First-principles data

## MoNbN₂ [P3̄m1]
LDA results
remark: without LO-TO splitting
ω_max(Γ): 627 1/cm

## AgNaSe [P4/nmm], +0.75% (001) biaxial strain
PBE results
remark: doubtful: the pseudopotential, basis or grid may have caused an error; without LO-TO splitting
ω_max(Γ): 152 1/cm

## TiS₂, sheet
PET-OMat-S (machine-learned potential) results
remark: without LO-TO splitting
ω_max(Γ): 371 1/cm

## SnAlSr [P6̄m2], in the SrAlGe lattice
r2SCAN results
remark: without LO-TO splitting
ω_max(Γ): 424 1/cm

## AlIn₃P₃As [P3m1], in the Ga₃AlP₃As lattice
PBEsol results
remark: without LO-TO splitting
ω_max(Γ): 504 1/cm

## LaCsS₂ [R3̄m], (0001)-plane biaxial strain: +3%, cell clamped out of plane
PBE results
remark: without LO-TO splitting
ω_max(Γ): 221 1/cm

## chalcopyrite MgSiN2 [I-42d], +3% uniaxial strain along [110], other dimensions held
PBEsol results
remark: without LO-TO splitting
ω_max(Γ): 842 1/cm
experiment: unstrained MgSiN2 (wurtzite-derived orthorhombic, Pna21): highest zone-centre phonon = 1026 cm⁻¹ (powder, Raman)

## Mo₂W [P3̄m1], +0.5% (0001) biaxial strain
PET-MAD-S 1.6 (machine-learned potential) results
remark: without LO-TO splitting
ω_max(Γ): 195 1/cm

## MoTiN₂ [P4/mmm]
MACE-MPA-0 (machine-learned potential) results
remark: without LO-TO splitting
ω_max(Γ): 424 1/cm

## AlSb [F-43m], -2.4% uniaxial strain along [110]
PBEsol results
remark: without LO-TO splitting
ω_max(Γ): 317 1/cm
experiment: unstrained AlSb (F-43m): highest zone-centre phonon = 319 cm⁻¹ (infrared reststrahlen reflectivity)

## BaCsI₃ [Pm3̄m]
PBE results
remark: without LO-TO splitting
ω_max(Γ): 114 1/cm

## Hg₂SSe [R3̄m]
SevenNet-0 (machine-learned potential) results
remark: without LO-TO splitting
ω_max(Γ): 160 1/cm

## CdLa₄CaSe₈ [I4̄]
PET-OMat-S (machine-learned potential) results
remark: without LO-TO splitting
ω_max(Γ): 183 1/cm

## MoCr₃O₁₂ [P4mm]
PET-OMat-S (machine-learned potential) results
remark: without LO-TO splitting
ω_max(Γ): 1034 1/cm

## ScBAlN₃ [P3m1]
PBEsol results
remark: without LO-TO splitting
ω_max(Γ): 813 1/cm

## TiZrHf₂O₈ [P4̄m2], +0.8% (001) biaxial strain
LDA results
remark: without LO-TO splitting
ω_max(Γ): 667 1/cm